First-principles data

Task: estimate the HISS result for monoclinic Cu2GeS3 (+1.6% uniaxial strain along [001]).
Answer: computed Eg (direct) 1.926 eV, strain energy per atom 1.533 meV/atom and uniaxial stress (+ tensile, − compressive) 1.684 GPa
In the lab, unstrained Cu2GeS3 (Cc) shows a band gap of 1.59 eV (exciton photoluminescence).

Task: estimate the r2SCAN+rVV10+SOC result for ZnHg2CdTe4 in P-4m2, No. 115 (-2% biaxial strain in the (110) plane).
Answer: computed Eg (direct) 0.185 eV

Q: What does DD-r2SCANH give for Al2ZnS4 in R-3m, No. 166?
A: The computed Eg (direct) is 3.305 eV.

Q: What does HSE06 give for Al2Ga3As4Sb in R3m, No. 160?
A: The computed Eg (direct) is 0.675 eV and the direction-averaged hole mass mh (harmonic mean) is 0.191 m_0.

Q: What does r2SCAN give for BiSr2SbO6 in R-3, No. 148?
A: The computed Eg (direct) is 3.409 eV.

Task: estimate the HSE06 result for ZnSbInS4 in Imma, No. 74.
Answer: computed Eg (direct) 2.234 eV

Task: estimate the HSE06 result for beta-TeO3 (+3% uniaxial strain along [0001]).
Answer: computed Eg (direct) 2.676 eV

Task: estimate the HSE06 result for Na2KPOS3 in Cm, No. 8 (+4.5% biaxial strain in the (001) plane).
Answer: computed Eg (direct) 4.357 eV

Task: estimate the HSE06 result for LaAsO4 in I41/amd.
Answer: computed Eg (direct) 6.124 eV

Task: estimate the HSEsol result for InAl4N2P3 in R3m.
Answer: computed Eg (direct) 0.537 eV

Task: estimate the evGW0@r2SCAN result for Ga5P4Sb in I-4m2.
Answer: computed Eg (direct) 1.635 eV

Task: estimate the DD-RSH-CAM result for Zn2GeO4 in Pbam, No. 55 (on the lattice of Zn2SiO4).
Answer: computed Eg (direct) 5.630 eV
As measured, unstrained Zn2GeO4 (R-3) has a band gap of 4.4 eV (powder, diffuse reflectance).

Q: What does HSE06 give for Zn3HgSe3Te in R3m, No. 160?
A: The computed Eg (direct) is 1.006 eV and the direction-averaged hole mass mh (harmonic mean) is 0.239 m_0.

Task: estimate the B1WC result for In2CdSiO6 in R-3, No. 148.
Answer: computed Eg (direct) 2.754 eV

Task: estimate the B1WC result for GaInCu2Se2S2 in Fmm2, No. 42.
Answer: computed Eg (direct) 1.007 eV
In the lab, GaInCu2Se2S2 (alloy, I-42d) shows a band gap of 1.56 eV (nanostructure, 295 K, optical absorption).

Task: estimate the RS-DDH result for ZnTe in P3m1, No. 156.
Answer: computed Eg (direct) 2.067 eV
As measured, ZnTe (cubic, F-43m) has a band gap of 2.26 eV (300 K).

Q: What does HSE06 give for ZnAlNO in Pca21?
A: The computed Eg (direct) is 3.685 eV.

Q: What does HSE06 give for Ge3N2O3 in Cmcm, No. 63 (on the lattice of Ti3N2O3)?
A: The computed Eg (direct) is 2.634 eV.

Task: estimate the LC-ωPBE result for NbAlO4 in F-43m, No. 216.
Answer: computed Eg (direct) 11.96 eV

Q: What does r2SCAN+rVV10 give for Au2Ca5O8 in I4/mmm, No. 139?
A: The computed Eg (direct) is 1.662 eV.

Q: What does LDA give for TlLi2AsBr6 in R-3, No. 148 (on the lattice of Li2TlSbBr6)?
A: The computed Eg (direct) is 2.275 eV.

Q: What does HSE06 give for CsCl2 in C2/m, No. 12?
A: The computed Eg (direct) is 4.097 eV.

Q: What does HSE06 give for Zn3Mg2S3Te2 in R3m, No. 160?
A: The computed Eg (direct) is 1.574 eV.

Q: What does SCAN+rVV10 give for HfLiRbF6 in P312, No. 149?
A: The computed Eg (direct) is 8.168 eV.

Q: What does HSE06 give for PtSn2Ti2S10 in P-3m1, No. 164 (on the lattice of Zr2Sn2PtS10)?
A: The computed Eg (direct) is 1.071 eV.

Task: estimate the HSE06 result for Au4K6BrCl in I4/mmm, No. 139.
Answer: computed Eg (direct) 0.943 eV, direction-averaged hole mass mh (harmonic mean) 0.240 m_0, polycrystalline shear modulus in the Voigt-Reuss-Hill approximation 8.40 GPa, E_Hill 21.30 GPa, elastic constant C11 25.83 GPa and elastic constant C12 11.34 GPa

Q: What does evGW0@r2SCAN give for CaGe3S4 in Pm (+2.4% biaxial strain in the (010) plane)?
A: The computed Eg (direct) is 1.195 eV.

Task: estimate the r2SCAN result for In2Ba3O6 in I4/mmm, No. 139 (+1% biaxial strain in the (110) plane).
Answer: computed Eg (direct) 1.887 eV

Task: estimate the PBEsol result for Sr3BaO4 in Pm-3m, No. 221 (-2% biaxial strain in the (001) plane).
Answer: computed Eg (direct) 2.082 eV

Task: estimate the LDA result for TaNO in I4_1md, No. 109 (+1.5% biaxial strain in the (001) plane, other dimensions held).
Answer: computed Eg (direct) 1.764 eV
In the lab, unstrained TaNO (C2/m) shows a smallest direct gap of 2.59 eV (powder, optical).

Q: What does r2SCAN0 give for Al4InN5 in I-4, No. 82?
A: The computed Eg (direct) is 5.197 eV.
In the lab, Al0.8In0.2N (alloy, P63mc) shows a band gap of 4.24 eV (film, along c, 300 K, spectroscopic ellipsometry).

Q: What does HLE16 give for ZnSr2O2Br2 in C2/m, No. 12 (on the lattice of Sr2ZnO2I2)?
A: The computed Eg (direct) is 4.960 eV.